DFT results

hexagonal Ti₂Ga [P6₃/mmc], external pressure of 2.5 GPa; DFT (PBEsol); mean atomic volume: 15.3 Å³/atom; vs experiment: Ti2Ga (P63/mmc) at ambient pressure: volume = 16.15 Å³/atom (diffraction)
monoclinic WMoS₂Se₂ [Cm], biaxial ε_∥ = -0.75%, (100) plane; PET-OMAD-S+D3(BJ) (machine-learned potential); E_strain: 1.678 meV/atom; direction-averaged in-plane stress σ_ip (positive for tension): -2.090 GPa
Ca2HfNbO6 [P4/mmm]; DFT (PBEsol); density of states N(E) averaged over approximately E_F ± 0.2 eV: 0.226 states/eV per atom
rhombohedral MgScGaO₄ [R3m], biaxial ε_∥ = +1.6%, (0001) plane; DFT-LDA; m_h* (harmonic average over directions): 1.361 m₀
SnGeSSe3 [P3m1], +2% uniaxial strain along [1-100]; PET-MAD-S 1.6+D3(BJ) (machine-learned potential); E_strain: 2.400 meV/atom; uniaxial stress σ (positive in tension): 1.564 GPa
trigonal SnSSe [P-3m1]; DFT-LDA; elastic constant C33: 32.82 GPa; elastic constant C44: 12.71 GPa
tetragonal NaNdO₂ [I4₁/amd], cell parameters taken from NaGdO₂; DFT (PBE); largest on-site spin moment: 2.889 μ_B
γ-HMnO₂, external pressure of 8 GPa; PBE+U; m_h* (harmonic average over directions): 2.661 m₀; largest on-site spin moment: 3.813 μ_B
chalcopyrite copper gallium telluride; DFT (PBEsol); elastic constant C33: 79.75 GPa; elastic constant C44: 35.47 GPa; isotropic Poisson ratio (VRH): 0.298; isotropic aggregate V_P: 3.922 km/s; shear sound speed (polycrystalline): 2.103 km/s; Debye temperature (elastic): 233.7 K; vs experiment: longitudinal speed of sound = 3.985 km/s (polycrystal, ultrasonic pulse-echo), transverse speed of sound = 2.072 km/s, Debye temperature = 183 K (chalcopyrite)
hexagonal WMoS₄ [P-6m2]; PBEsol+SOC; m_h* (harmonic average over directions): 0.671 m₀
trigonal ScY₃O₆ [P-3m1]; DFT (PBEsol); theoretical E_g: 3.31 eV
orthorhombic LuYIn₂O₆ [Imm2]; r2SCAN meta-GGA; min. optical phonon freq. at Γ (imag. as negative): -123.9 1/cm; average ε_∞: 4.191; zero-frequency electronic refractive index (directional average): 2.047
cubic HfPtSi [F-43m], uniaxially strained by +1% along [001]; DFT (PBE); density: 11.68 g/cm³; mean nearest-neighbour distance: 2.647 Å; smallest first-neighbour distance of silicon: 2.647 Å; first-shell Si bond distance (max.): 2.647 Å; average transverse strain: -0.364 %
SiGe [R-3m], -2% biaxial strain in the (0001) plane; SevenNet-l3i5 (machine-learned potential); E_strain: 9.284 meV/atom; direction-averaged in-plane stress σ_ip (positive for tension): -3.468 GPa
cubic Au₄NBr [P-43m]; DFT (PBEsol); m_h* (harmonic average over directions): 0.350 m₀; G_H: 2.87 GPa; isotropic Young's modulus in the Voigt–Reuss–Hill (VRH) scheme: 8.50 GPa; elastic constant C11: 81.03 GPa; elastic constant C12: 76.49 GPa
Hf3RuN4 [R-3m]; DFT (PBE); density of states N(E) averaged over approximately E_F ± 0.2 eV: 0.238 states/eV per atom